Calculated properties

rock salt lanthanum monotelluride(001) slab (Fm-3m, cubic), thickness t = 13.0 Å | DFT (LDA) | calculated band gap: 0.0 eV; vs experiment: bulk LaTe (NaCl type, Fm-3m): band gap = 0 eV (a metal, no gap)
sodium bismuth sulfide(100) slab (Fdd2, orthorhombic), thickness t = 9.9 Å | PBE+D3(BJ) (remark: doubtful) | calculated band gap: 0.9 eV; vs experiment: NaBiS2 (alloy, Fm-3m): band gap = 1.4 eV (nanostructure, optical absorption)